Simulation summary

[PBEsol] Al5NP3As(100) (Imm2, no. 44), d_slab = 3.8 Å: ionization energy = 5.3 eV
[r2SCAN] MgW4Ir5(110) (P4/mmm, no. 123), d_slab = 7.9 Å: mean distance to the nearest neighbour = 2.639 Å, distance between the film's outermost nuclei = 6.838 Å, shortest distance between two atoms = 2.553 Å
[PBEsol] Au2Ag4InSn3 (Amm2, no. 38) (remark: doubtful: the cell and its end members may not have kept one structure): energy of mixing from AuAg2In2 and AuAg2Sn2 in the I4mm structure = 6.961 meV/atom
[HISS] HoOH (F-43m, no. 216): magnetic moment = 1.3 μB per atom
[HSE06] ε-indium sulfide, Bi on the S site (Bi_S), 1 in every 18 substituted: net spin moment of the cell = 1 μB, largest spin moment on one atom = 0.238 μB
[PET-OMat-S (machine-learned potential)] NiPd3Pt4Sn4 (Cm): volume = 18 Å³ per atom
[r2SCAN] vanadium pentoxide (Fdd2, no. 43), neutral vacant O site (Va_O) (site 3 of 3), 28 atoms/cell: net spin moment of the cell = 2 μB, largest spin moment on one atom = 0.879 μB
[r2SCAN] FeSi2 (P4/mmm), (110) surface, 7.6 Å film: work function = 4.9 eV; vs measured: FeSi2 (Cmce): work function = 4.7 eV (film, ultraviolet photoelectron spectroscopy)